Calculated properties

Calculations on C6H8O4 [P1] (at 4 GPa) with HSE06+D3(BJ) (remark: doubtful) yield an electron effective mass of 2.23 m_e. With HSE06, we obtain for Hf2SiGeO8 [Pmma] a formation energy from the elements of -2.9 eV/atom. With LDA, we obtain for TaSiGe [#151] (-2.4% uniaxial strain parallel to [0001]) a density of states within about 0.2 eV of the Fermi energy of 0.337 states/eV per atom. Calculations on monoclinic FeNbO₄ [#13] (ε_biax = +2% in the (001) plane, all other strains zero) with LDA+U yield a total magnetic moment per atom of 0.8 Bohr magnetons per atom. Calculations on ordered Nb₃Al₀.₅Ga₀.₅ [#200] with mBEEF yield a density of states within about 0.2 eV of the Fermi energy of 1.284 states/eV per atom. Calculations on CrIr₃ [#221] (+0.75% uniaxial strain parallel to [111]) with r2SCAN+SOC yield a total magnetic moment per atom of 0.3 Bohr magnetons per atom. Calculations on C₆H₁₄CuN₄O₁₂ [#2] with vdW-DF-C09 yield a total magnetic moment per atom of 0.0 Bohr magnetons per atom. Calculations on VPt₇ [#225] (at 2 GPa) with CHGNet 0.3.0 (machine-learned potential) yield a volume of 15 Å3/atom. Calculations on GaAl₅P₆ [#157] (+1% uniaxial strain parallel to [112̄0]) with PBEsol yield an ε(0) of 11. Calculations on chalcopyrite CdGeAs2 [I-42d] with HSE06 yield a volume of 25 Å3/atom. Calculations on Ba₂CaMgCd₂Sb₂As₂ [#8] with HSE06 yield a theoretical density of 5.333 g cm⁻³, a mean nearest-neighbor separation of 2.952 Å, an a of 18.54 Å, a b-axis length of 4.508 Å, a unit-cell parameter c of 7.131 Å and an interaxial angle β in the conventional cell of 90.50 °. Calculations on PbGeAs2 [I-42d] with PET-OMAD-S (machine-learned potential) yield a formation energy from the elements of 0.1 eV/atom. With HSE06, we obtain for Na2Zn2AsP [P-4m2] a calculated min. direct gap of 1.104 eV and a mh* (harmonic average over directions) of 0.176 m_e. With EV93, we obtain for Ba₂PbBr₃I₃ [#174] a calculated bandgap energy of 3.3 eV. Calculations on Cr2MoCo5 [Cmmm] with PBEsol yield a volume of 11 Å3/atom. With r2SCAN, we obtain for Sr2Ca4SeTe5 [C2/m] a mh* (harmonic average over directions) of 0.378 m_e. With HSE06, we obtain for Sr2NiO3Cl [P4/nmm] a volume of 16 Å3/atom. Calculations on C10H18 [P21/c] (at 0.5 GPa) with HSE06+D3 yield an a of 5.120 Å, a b-axis length of 10.21 Å, a unit-cell parameter c of 9.087 Å, a theoretical density of 1.155 g cm⁻³, a mean nearest-neighbor separation of 1.095 Å and a shortest bond length from H to its first coordination sphere of 1.091 Å. In experiments on C10H18 (P21/c), a = 5.264 Å (100 K, synchrotron powder X-ray diffraction, on the paper's own axes). With rev-vdW-DF2, we obtain for I [I4/mmm] a volume of 38 Å3/atom. Experimentally, I (Cmce) has a volume of 42.63 Å³/atom (diffraction). With PBEsol, we obtain for Ag2Al2S3Te [C2] an electron effective mass of 0.19 m_e. With r2SCAN, we obtain for CrFe₄Rh [#216] (remark: doubtful) a wavenumber of the lowest-lying optical phonon at the Brillouin zone centre (negative if imaginary) of 134.2 cm^-1. Calculations on ordered Sc₂Te₀.₇₅Se₂.₂₅ [#5] ((010) in-plane biaxial strain of +3%) with MACE-MPA-0 (machine-learned potential) yield a strain energy per atom of 11.39 meV/atom and a mean in-plane normal stress in the tension-positive convention of 2.229 GPa. With HSE06, we obtain for ordered AlP₀.₂Sb₀.₈ [#160] an electron effective mass of 0.18 m_e. Calculations on CBr3F [Pnma] (at 4.5 GPa) with HSE06+D3(BJ) yield an electron effective mass of 2.79 m_e.